## Y2Ru3Cu (space group R-3m), +3.6% biaxial strain in the (0001) plane
PET-MAD-S 1.6 (machine-learned potential) results
ΔE vs. the undeformed cell: 33.81 meV atom⁻¹
mean in-plane normal stress in the tension-positive convention: 8.156 GPa

## Sb (space group Pm-3m)
rSCAN results
mean atomic volume: 29.7 Å³ per atom
experiment: volume 31.55 Å³/atom (diffraction)

## Bi2PbO5 (space group Cmc21)
MACE-MPA-0 (machine-learned potential) results
G_Hill: 26.28 GPa
aggregate Young's modulus Y (VRH): 62.57 GPa
Poisson's ratio (Hill): 0.191
longitudinal wave speed c_L in a polycrystal: 2.822 km/s
transverse elastic wave velocity in the polycrystal: 1.745 km/s
Debye temperature from elastic constants: 223.0 K

## SrMnAs (space group P4/nmm), at 4.5 GPa
HSEsol results
remark: doubtful: it relaxed to a cell whose proportions differ from the given one's by over 8%
density of states within about 0.2 eV of the Fermi energy: 0.254 states/eV per atom
near-E_F spin polarization: -94.21 %
G_Hill: 42.98 GPa
aggregate Young's modulus Y (VRH): 105.6 GPa
elastic stiffness constant C11: 133.3 GPa
elastic stiffness constant C12: 44.12 GPa